Simulation summary

ScGeBO5 (space group C2/c) by r²SCAN -> volume 9.1 Å³ per atom
lead bromide (space group P-62m) by HSEsol -> volume 28.4 Å³ per atom; vs observed: PbBr2 (Pnma): volume = 30.32 Å³/atom (diffraction)